Experiment gives K3AlP2 (P-1) a volume of 29.67 Å³/atom (diffraction). orthorhombic potassium aluminum phosphide K3AlP2 (space group Ibam, No. 72) was studied in r²SCAN+D4, where its volume equals 28.6 Å3/atom.
Within DFT (PBEsol), Sr2LaSbO6 (space group C2/m) is found to have an electron band mass of 0.58 m_0.
Within DFT (PBEsol), monoclinic Nb3TaPN3 (space group Cm, No. 8) is found to have a ΔEf of -1.07 eV/atom.
Within PET-OMat-S (machine-learned potential), hexagonal vanadium nickel silicide VNiSi (space group P63/mmc, No. 194) is found to have a shear modulus (VRH average) of 82.36 GPa, an isotropic Young's modulus in the Voigt–Reuss–Hill (VRH) scheme of 216.4 GPa, a Voigt-Reuss-Hill Poisson ratio ν_VRH of 0.314, a longitudinal sound speed in the polycrystalline material of 6.927 km s⁻¹, a polycrystalline transverse sound velocity of 3.607 km s⁻¹ and a θD from the mean sound velocity of 524.3 K.
Within PET-OMAD-S (machine-learned potential), MgScIrPt (space group F-43m) is found to have a lowest Γ-point phonon frequency excluding acoustic modes (imaginary reported as negative) of 123.4 cm-1.
Within HSE06+D3(BJ), monoclinic Ga3InTeSe3 (space group Cm, No. 8) is found to have a bulk modulus B of 33 GPa.
Within DFT (PBEsol), CdMg4S2Te3 (space group Cm) is found to have a θD from the mean sound velocity of 210.3 K.
Within DFT (PBEsol), hexagonal intermetallic Ca3AgAl3Sn2 (space group P-62m, No. 189) (remark: without LO-TO splitting) is found to have a highest-frequency Γ mode without LO–TO splitting of 286 cm-1.
Within DFT (r2SCAN), rhombohedral barium bismuthate (space group R-3, No. 148) ((11-20)-plane biaxial strain: +2.25%, cell clamped out of plane) (remark: doubtful: the cells may differ in a second way, such as a distortion that only some of them made, so their differences needn't come from the stated change) is found to have an energy difference ΔE with respect to the unstrained lattice of 11.74 meV atom⁻¹.
Within TASK, tetragonal NaHSeO4 (sodium hydrogen selenate) (space group I-4, No. 82) (remark: doubtful) is found to have a hole eff. mass (directional harmonic avg.) of 3.513 m_0.
monoclinic magnesium cadmium tin oxide MgCdSn2O6 (space group Pm, No. 6) was studied in DFT (r2SCAN), where its ΔEf equals -1.88 eV/atom.
Zr2PtPdAl2 (space group P-6m2) was studied in DFT (PBEsol) (remark: without LO-TO splitting), where its highest-frequency Γ mode without LO–TO splitting equals 316 cm-1.
Experiment gives PbCl2 (Pnma) a band gap of 4.86 eV (probably a direct gap, at an unstated temperature, from optical spectra, on microcrystals embedded in NaCl). Within GLLB-SC, cotunnite (lead chloride) is found to have a theoretical direct gap Eg,dir of 6.470 eV.
When SrIn2O4 (Pnma) is measured, the band gap is 3.6 eV (tunnel structure). SrIn2O4 (space group Pnma) was studied in r²SCAN+D3(BJ), where its theoretical direct gap Eg,dir equals 2.645 eV.
Within MACE-MPA-0 (machine-learned potential), monoclinic Zn2Rb2OSe2 (space group C2/m, No. 12) is found to have a volume of 25.0 Å3/atom.
In experiments on unstrained SnS (orthorhombic, Pnma), the band gap is 1.09 eV (300 K). alpha-tin monosulfide (biaxial ε∥ = +2%, (100) plane) was studied in v2-sregTM (remark: doubtful: the result may owe much to the strain of another method's geometry), where its theoretical bandgap energy equals 1.28 eV.
Within DFT (r2SCAN), tetragonal intermetallic TaMo7 (space group I4/mmm, No. 139) is found to have a basal-plane resistivity due to electron-phonon scattering at 300 K of 5.483 μΩ-cm, a phonon contribution to the c-axis resistivity at 300 K of 5.901 μΩ-cm, an electron-phonon mass enhancement parameter λ of 0.309 and an electronic mean free path at T = 300 K of 15.26 nm.
rhombohedral indium gallium phosphide InGa6P7 (space group R3m, No. 160) was studied in GFN1-xTB (tight binding), where its volume equals 22.8 Å3/atom.
VZn2 (space group P6/mmm) was studied in PBEsol+SOC (remark: not the ground state; doubtful), where its density of states within about 0.2 eV of the Fermi energy equals 0.838 states/eV per atom.
Experiment gives unstrained GaCo2Fe (Fm-3m) a saturation moment per atom of 1.29 μB. Within SCAN+rVV10, full-Heusler GaCo2Fe (+1.5% [111] uniaxial strain) is found to have a magnetization M of 1.27 μB per atom.
Within DFT (LDA), tetragonal ordered Sc0.5Ga0.5N (space group P4mm, No. 99) is found to have a theoretical bandgap energy of 0.32 eV.
Within DFT (PBEsol), Cu3Ga (space group I4/mmm) is found to have a ΔEf of -0.12 eV/atom.
Within hybrid DFT (HSE06), trigonal MgSrS2O8 (space group P-3m1, No. 164) (at the lattice parameters of CaMgS2O8) is found to have a theoretical direct gap Eg,dir of 8.143 eV.
rhombohedral cadmium lead fluoride CdPbF6 (space group R-3, No. 148) (biaxial ε∥ = +3%, (0001) plane) was studied in DFT (PBEsol), where its theoretical direct gap Eg,dir equals 2.310 eV.